Simulation summary

monoclinic As₂Te₃ (space group C2/m) | DFT-LDA (remark: doubtful: a label or description may not fit the structure that was computed) | bulk modulus 45 GPa; vs measured: As2Te3 (R-3m): bulk modulus 37 GPa (295 K, synchrotron powder XRD in a diamond anvil cell)
rhombohedral HfBi₂PbO₆ (space group R3) | WC (remark: doubtful: it includes the strain energy of another functional's geometry) | formation energy -1.85 eV per atom
Mg3PN3 (space group P63/mmc), at 6 GPa | PET-OMAD-S+D3(BJ) (machine-learned potential) | volume 12.1 Å³ per atom
tetragonal Pb₅Ba₃O₈ (space group I4mm) | r2SCAN meta-GGA | calculated smallest direct gap 2.211 eV
tetragonal FeRh₄La₂As₃ (space group P4̄m2) | r2SCAN meta-GGA | volume 18.3 Å³ per atom
CO₂-III (space group Cmce), -2.4% [100] uniaxial strain | HSE06+D3 | electron effective mass 0.71 electron masses
monoclinic TiLu₂CaP₄ (space group P2/m) | SCAN+rVV10 | density of states within about 0.2 eV of the Fermi level 0.155 states/eV per atom
monoclinic Ta₃Hf₂Cr₃C₈ (space group P2/m) | HSE12s | magnetic moment 0.49 μB per atom
trigonal Na₃Cl₂Br (space group P3̄m1) | GGA-PBEsol | hole mass (harmonic mean over directions) 1.146 m_e
triclinic C₉H₁₁NO₃ (space group P1) | HSE06+D3(BJ) | calculated smallest direct gap 4.743 eV
tetragonal GeSiO₄ (space group P4̄2₁m), ε_biax = +1.6% in the (100) plane | LAK | calculated smallest direct gap 3.783 eV
cubic Al₃U (space group Pm3̄m) | GGA-PBEsol (remark: not the ground state) | lowest optical phonon at the zone centre (negative if imaginary) 185.9 cm⁻¹
rhombohedral Ga₂SeTe₂ (space group R3m) | r²SCAN+rVV10 | volume 25.6 Å³ per atom
rhombohedral Ag₃Co₄ (space group R3̄m), -1.5% [112̄0] uniaxial strain | GGA-PBEsol | magnetic moment 0.95 μB per atom
orthorhombic Si₄Ge₃Sn (space group Pmm2), ε_biax = +3% in the (010) plane | r2SCAN meta-GGA | energy relative to the unstrained cell 21.56 meV/atom | mean in-plane stress, positive in tension 4.956 GPa
tetragonal Ca₂Sr₂Sb₂Se (space group I4/mmm), same cell size and shape as Ba₂Ca₂Sb₂Se | TASK | calculated band gap 2.22 eV
Co2AgCu (space group R-3m), spins up-up-down-down | MS-B86bl | magnetic moment 0.00 μB per atom
monoclinic HgZnMg₂SSe₃ (space group Pm), 2 GPa | r2SCAN meta-GGA | hole mass (harmonic mean over directions) 0.351 m_e
monoclinic Sn₄TiS₈Se₂ (space group C2/m) | r²SCAN+D3(BJ) | volume 23.0 Å³ per atom
trigonal Nb₂Ta₆Zr (space group P3̄m1) | SCAN | density of states within about 0.2 eV of the Fermi level 1.359 states/eV per atom
orthorhombic SnIn₃Au₂Pd₂ (space group Pmm2) | PET-OMat-S (machine-learned potential) | shear modulus (Hill average) 16.41 GPa | Young's modulus (Hill average) 46.12 GPa | Poisson's ratio (Hill average) 0.405 | longitudinal speed of sound in a polycrystal 3.081 km/s | transverse speed of sound in a polycrystal 1.232 km/s | elastic Debye temperature 151.7 K
triclinic Al₂Ga₂Li₄Se₃S₅ (space group P1) | GGA-PBEsol | electron effective mass 0.33 electron masses
InB3AsSb3 (space group Amm2) | HSE06 hybrid DFT | onset of strong absorption (10 per μm) 2.573 eV | reflectance at 589 nm 34.08 % | refractive index at 589 nm 3.785 | refractive index at 193 nm 1.587 | extinction coefficient at 193 nm 3.063
cubic Rh₃IrTi₄As₄ (space group P4̄3m), same cell size and shape as Hf₄IrRh₃As₄ | vdW-DF-cx | electron effective mass 0.68 electron masses
cubic MoKCsBr₆ (space group F4̄3m), same cell size and shape as CsKUBr₆ | HSE06 hybrid DFT | calculated band gap 0.00 eV
tetragonal SnCa₆SiO₂ (space group P4/mmm), ε_biax = -2.4% in the (110) plane | SOGGA11 | volume 22.6 Å³ per atom
Mg3BN3 (space group P4/mmm), +2% biaxial strain in the (001) plane, other dimensions held | TASK | onset of strong absorption (10 per μm) 4.559 eV | reflectance at 589 nm 11.63 % | refractive index at 589 nm 2.034 | extinction coefficient at 589 nm 0.044 | refractive index at 193 nm 2.238 | extinction coefficient at 193 nm 0.428
monoclinic InHgBa (space group C2/m) | GGA-PBEsol | volume 30.6 Å³ per atom
Ti2NbAl5 (space group I4/mmm) | optB88-vdW | volume 16.3 Å³ per atom
orthorhombic Pt₅Si₃ (space group Pbam) | r2SCAN meta-GGA | density 14.54 g/cm³ | mean distance to the nearest neighbour 2.381 Å | lattice constant a 6.135 Å | lattice constant b 11.51 Å | lattice constant c 3.428 Å | mean distance from the Si site to its 12 nearest neighbours 2.895 Å
Co4N (space group Pm-3m) | SCAN | volume 10.1 Å³ per atom
cubic ZnN₂O₆ (space group Pa3̄), -2.4% uniaxial deformation along [110], cell otherwise fixed | GGA-PBEsol | calculated smallest direct gap 3.349 eV